{"compound": "ordered Nb0.5Ta0.5Mo2", "space_group": "Cmmm", "method": "PET-MAD-S 1.6 (machine-learned potential)", "remark": "without LO-TO splitting", "highest phonon wavenumber at q = 0 (without LO–TO splitting) [cm-1]": 249}
{"compound": "Mg2LiNi", "space_group": "P4/mmm", "method": "DFT (PBEsol)", "remark": "without LO-TO splitting", "highest phonon wavenumber at q = 0 (without LO–TO splitting) [cm-1]": 416}
{"compound": "Sb2TlO4F", "space_group": "C2/m", "method": "DFT (PBEsol)", "remark": "without LO-TO splitting", "highest phonon wavenumber at q = 0 (without LO–TO splitting) [cm-1]": 483}
{"compound": "rutile plumbic oxide", "system": "ε_biax = -2.4% in the (100) plane", "expt.": "unstrained PbO2 (P42/mnm): highest zone-centre phonon = 653 cm⁻¹ (Raman)", "method": "DFT (PBEsol)", "remark": "without LO-TO splitting", "highest phonon wavenumber at q = 0 (without LO–TO splitting) [cm-1]": 617}
{"compound": "Ti3Os", "space_group": "Immm", "method": "r2SCAN meta-GGA", "remark": "without LO-TO splitting", "highest phonon wavenumber at q = 0 (without LO–TO splitting) [cm-1]": 285}
{"compound": "Li2O", "space_group": "Fm-3m", "system": "+3% uniaxial strain along [111]", "expt.": "unstrained Li2O (antifluorite, Fm-3m): highest zone-centre phonon = 520 cm⁻¹ (powder, Raman spectroscopy)", "method": "DFT (PBEsol)", "remark": "without LO-TO splitting", "highest phonon wavenumber at q = 0 (without LO–TO splitting) [cm-1]": 530}
{"compound": "Ta2WCN2", "space_group": "Amm2", "method": "DFT (PBEsol)", "remark": "without LO-TO splitting", "highest phonon wavenumber at q = 0 (without LO–TO splitting) [cm-1]": 681}
{"compound": "ordered NbW0.5Mo0.5", "space_group": "P4/mmm", "method": "DFT (PBEsol)", "remark": "without LO-TO splitting", "highest phonon wavenumber at q = 0 (without LO–TO splitting) [cm-1]": 267}